Calculated properties

## MgZnSSe (P3m1), (11-20) surface, 8.1 Å film
RPBE+D3 results
ionization energy: 6.10 eV

## W4Ge3Si5 (Amm2, No. 38), neutral antisite Si on the W sublattice (next to 2 Ge and 8 Si), 24-atom cell, from the pure elements
PBEsol results
defect formation energy: 4.17 eV

## cubic perovskite ZnKF3
r²SCAN+D3(BJ) results
volume: 13.1 Å³/atom
lab value: volume 13.29 Å³/atom (diffraction)

## Mo3WSeTe7 (P3m1, No. 156), neutral antisite W on the Te sublattice (site 5 of 7), 36-atom cell
optB86b-vdW results
net spin moment of the cell: 0.000 μB
largest spin moment on one atom: 0.001 μB